Calculated properties

DFT (LDA) gives Ti4MoSi3 (space group Cmmm) a calculated band gap of 0.00 eV.

DFT-HSE06 gives AlGaNi₂Sn (space group No. 10) a calculated band gap of 0.00 eV.

optB88-vdW gives Ge₂V (space group No. 62) a calculated band gap of 0.00 eV.

DD-RSH-CAM predicts that O₂Sn (space group No. 4) has a calculated band gap of 5.67 eV. As measured, O2Sn (rutile, P42/mnm) has a band gap of 3.5 eV.

DFT-r2SCAN predicts that CrMnPt₆ (space group No. 123) (+1% biaxial strain in the (110) plane) has a calculated band gap of 0.00 eV.

DFT-HSE06 gives Co₂FeNi₂ (space group No. 160) (-0.75% biaxial strain in the (0001) plane) a calculated band gap of 0.00 eV.

GLLB-SC gives C₁₀H₁₅N₃O₈ (space group No. 1) (at 4 GPa) a calculated band gap of 6.10 eV.

DFT-PBEsol gives BiVO3 (space group R3c) a calculated band gap of 0.00 eV.

DD-RSH-CAM predicts that Mg₃Nb₂O₈ (space group No. 12) has a calculated band gap of 7.61 eV.

DFT-PBEsol gives HgPd₅ (space group No. 12) a calculated band gap of 0.00 eV.

DFT-HSE06 gives HfRhSn (space group Pnma) a calculated band gap of 0.00 eV.

OFR2 gives Lu2Br5 (space group P21/m) (+3% uniaxial strain along [010]) a calculated band gap of 0.00 eV.

HISS gives Hf3Zr2RuN6 (space group P3m1) a calculated band gap of 0.00 eV.

DFT-PBEsol predicts that Hg₄MnSe₄Te (space group No. 82) has a calculated band gap of 0.00 eV.

LAK predicts that Cd4SnSiO8 (space group P2/m) has a calculated band gap of 1.23 eV.

vdW-DF2 gives AlAsGa₂In₂P₄ (space group No. 8) (+2.4% uniaxial strain along [100]) a calculated band gap of 0.74 eV.

r2SCAN+rVV10 gives C₂₆H₁₈N₄Ni (space group No. 36) (at 4.5 GPa) a calculated band gap of 1.24 eV.

DFT-HSE06 gives Ca₂O₆PbZr (space group No. 14) a calculated band gap of 3.79 eV.

vdW-DF2 gives PoSZr (space group No. 62) (+2% uniaxial strain along [100]) a calculated band gap of 0.00 eV.

DFT-PBEsol gives CrSi2 (space group P4/mmm) (remark: not the ground state) a calculated band gap of 0.00 eV. Measurements on CrSi2 (P6222) find a band gap of 0.35 eV.

DFT-PBEsol gives Ga₃In₃P₂Sb₄ (space group No. 8) (+3% biaxial strain in the (001) plane) a calculated band gap of 0.00 eV.

HSE12 predicts that rock-salt CaO has a calculated band gap of 5.83 eV. In the lab, it shows a band gap of 6.9 eV (direct, optical).

DFT-r2SCAN predicts that O₇P₂Zn₂ (space group No. 14) has a calculated band gap of 4.60 eV.

DFT-HSE06 gives kesterite-type Cu₂S₄SiZn a calculated band gap of 2.98 eV. As measured, Cu2S4SiZn (orthorhombic, wurtzite-derived, Pmn21) has a band gap of 3.04 eV.

r2SCAN0 predicts that Ga₄In₂SeTe₅ (space group No. 8) (+3% biaxial strain in the (010) plane) has a calculated band gap of 2.39 eV.

DFT-r2SCAN gives ordered Ni₃Si₀.₅Ge₀.₅ (space group No. 123) (+1% uniaxial strain along [100]) a calculated band gap of 0.00 eV.

DFT-HSE06 predicts that AsGa₃InSb₃ (space group No. 160) (-3% uniaxial strain along [11-20], other dimensions held) has a calculated band gap of 0.58 eV.

DFT-r2SCAN predicts that Ti2Ni4ZnAl (space group P-3m1) (-1.2% uniaxial strain along [1-100]) has a calculated band gap of 0.00 eV.

DD-r2SCANH gives C5H9NO6S (space group P-1) a calculated band gap of 6.79 eV.

SCC-DFTB+LJ (tight binding) gives C₂₆H₂₆S₂ (space group No. 2) (at 3 GPa) a calculated band gap of 2.68 eV.

DFT-HSE06 predicts that Zn2MgSi2O7 (space group P-421m) has a calculated band gap of 4.09 eV.

r2SCANh predicts that AlBiSeTe₃Zn (space group No. 1) has a calculated band gap of 1.18 eV.